First-principles data

HSEsol gives ilmenite MgTiO3(0001) (9.2-Å-thick slab) a calculated band-gap energy of 5.33 eV. Measurements on bulk MgTiO3 (R-3) find a band gap of 3.7 eV (298 K).
HSE06@PBE predicts that cubic BP has a calculated band-gap energy of 1.96 eV. When it is measured, the band gap is 2.0 eV (300 K).
PET-OMat-S (machine-learned potential) gives neutral V_Nb in C1 N2 Nb2 Ta1 (Immm, orthorhombic) (30-atom cell, μ_i = μ_i(pure element)) an E_form of 0.98 eV.
DFT (r2SCAN) predicts that Ga_Sn in ordered Sn0.5Si0.5O2 (P21, monoclinic) (on 1 of 4 sublattice sites) has a M_tot per cell of 0.999 Bohr magnetons and a largest on-site spin moment of 0.468 Bohr magnetons.
DFT-PBEsol predicts that ordered Sc0.75Al0.25N (Cmmm, orthorhombic) has a calculated energy gap between occupied and unoccupied states of 0.143 eV.
MACE-MPA-0+D3(BJ) (machine-learned potential) gives a neutral Sn-on-Ti antisite in Ba2TiSnO6 (Amm2) (40-atom cell, from the pure elements) an E_form of 4.30 eV.
PBE+D3(BJ) gives a 2D sheet of 1T-VTe2 (2 ML) an avg. NN distance r_NN of 2.674 Å, a thickness between the outermost atoms of 9.970 Å and an average layer-to-layer distance of 6.486 Å.
DFT-PBEsol gives Nb1 O8 Ti2 V1 (C222, orthorhombic) a density of states within about 0.4 eV of the Fermi energy of 0.389 states/eV per atom, a near-E_F spin polarization of 78.13 % and a largest on-site spin moment of 1.284 Bohr magnetons.
DFT-PBE predicts that the (10-10) surface of hexagonal Li3P (P63/mmc) (14.6 Å film) has an ionization energy of 3.85 eV.
DFT (r2SCAN) predicts that the (010) surface of TaNbAs4 (Cm) (10.1 Å film) has a surface energy σ of 1.69 J/m².
r2SCAN+rVV10 gives the (010) surface of YSc2In2N5 (Imm2) (6.9 Å film) an E_vac − E_CBM of 2.84 eV.
DFT-PBEsol gives Ga substituting for Si (site 3 of 3) in GeSi3 (Pmma) (1 in 24) a ΔE_sub of 0.58 eV.
PBE0 predicts that InGaN2 (R3m) has a calculated energy gap between occupied and unoccupied states of 1.774 eV.
DFT-PBEsol predicts that Cl_O (next to 3 Nb) in Nb2 O5 (Pmmn, orthorhombic) (Cl doping level: 5%) has a cell parameter a of 3.912 Å, a unit cell dimension b of 12.96 Å, a unit-cell parameter c of 3.905 Å, a mean distance between the dopant and its 3 nearest neighbours of 2.458 Å and a relative change in mean atomic volume of 1.683 %.
r2SCAN+D3(BJ)-ATM gives ordered CuIn0.5Al0.5O2(10-10) (P-3m1, trigonal) (8.0-Å-thick slab) an E_vac − E_CBM of 4.17 eV.
HSE06@PBE gives t-HfO2(100) (8.8-Å-thick slab) an E_vac − E_CBM of 1.39 eV. As measured, HfO2 (phase not stated) has an electron affinity of 2.5 eV.
PBE+D3(BJ) predicts that Br1 Ca2 Sb1(11-20) (P-6m2, hexagonal) (5.3-Å-thick slab) (remark: doubtful: it includes the strain energy of another functional's geometry) has a surface energy σ of 0.40 J/m².
DFT-PBE predicts that orthorhombic ZnGeN2(100) (Pna21, orthorhombic) (8.3-Å-thick slab) has a calculated minimum direct band gap of 1.161 eV. In the lab, bulk ZnGeN2 (orthorhombic, Pna21) shows a band gap of 3.3 eV (direct).
DFT-PBEsol gives Al1 W2 (Fmmm, orthorhombic) a density of states within about 0.2 eV of the Fermi energy of 0.537 states/eV per atom and an average v_F of 5.603 10⁵ m/s.
PBE+D3(BJ) gives Bi1 Mg3(111) (Pm-3m, cubic) (15.8-Å-thick slab) an electron work function of 3.97 eV.
PW91 predicts that AlGa3B2P6 (Pm) has a harmonic average of the effective mass of holes over crystal directions of 0.254 mₑ.
hybrid DFT (HSE06) gives ScBi2AlO6 (R3) a calculated widest gap in the density of states around E_F of 4.091 eV and a calculated energy gap between occupied and unoccupied states of 4.091 eV.
DFT (LDA) gives a 2D sheet of Mo1 Se1 Te1 a harmonic average of the effective mass of holes over crystal directions of 0.645 mₑ.
DFT-PBEsol predicts that D019 Ti3Sn(0001) (7.0-Å-thick slab) has an electron work function of 4.30 eV.